formula & symmetry & system & observed & method & remark & result \\
\hline
CuMg₉O₁₀ & C2/m, monoclinic & - & - & r²SCAN & has imaginary modes & largest imaginary phonon frequency -172 1/cm; highest lattice vibrational frequency 699 1/cm; highest LO phonon frequency at Γ 690 1/cm \\
delafossite CuGaO2 & R-3m & at 600 K & - & r²SCAN & - & phonon thermal conductivity (κph) 12 W/(m K); lattice thermal conductivity without isotope scattering 12 W/(m K); κ_lat (grain size 100 nm) 7.5 W/(m K); thermal diffusivity of the lattice 3.3 mm²/s; volumetric heat capacity at constant volume 3.53 MJ/(m³ K); specific-heat-weighted anharmonic phonon linewidth in percent of frequency 4.3 \\
CaAl₂Cl₈ & I4₁/acd, tetragonal & - & - & r2SCAN+rVV10 & has imaginary modes & largest imaginary phonon frequency -13 1/cm; highest lattice vibrational frequency 556 1/cm \\
LiZrNiGa & F-43m, cubic & - & - & r²SCAN & - & specific isochoric heat capacity cv at T = 298 K 0.388 J/g·K \\
AgZn2GaO4 & I-42m & - & - & r²SCAN & - & elastic modulus c11 174 GPa; elastic modulus c12 137 GPa; elastic modulus c13 124 GPa; elastic modulus c33 137 GPa; elastic modulus c44 33.5 GPa; elastic modulus c66 53.0 GPa \\
Sr₂TiO₃F₂ & P4/nmm, tetragonal & - & - & r²SCAN & - & V/N 14 A^3/atom \\
BaZn3V2O8(OH)2 & R-3m & - & volume = 12.01 Å³/atom (293 K, diffraction) & r²SCAN & - & V/N 12 A^3/atom \\
ScIrSi & Pnma & electrons & - & r2SCAN + spin-orbit coupling & The undoped crystal's own electrons and holes change the coefficient by 10 μV/K or more up to 10²¹ per cm³ at 300 K, up to 10²¹ at 600 K and up to 10²¹ at 900 K, and the second set's often at heavier doping and lower temperature too. Those values hang on the overlap, and on giving electrons and holes the same relaxation time. HSE06 gives these bands no gap & thermoelectric power (TEP) at 300 K with doping of 1e+18 per cubic centimetre -7 μV/K; thermoelectric power (TEP) at 300 K with doping of 1e+19 per cubic centimetre -7 μV/K; thermoelectric power (TEP) at 300 K with doping of 1e+20 per cubic centimetre -7 μV/K; thermoelectric power (TEP) at 300 K with doping of 1e+21 per cubic centimetre -9 μV/K \\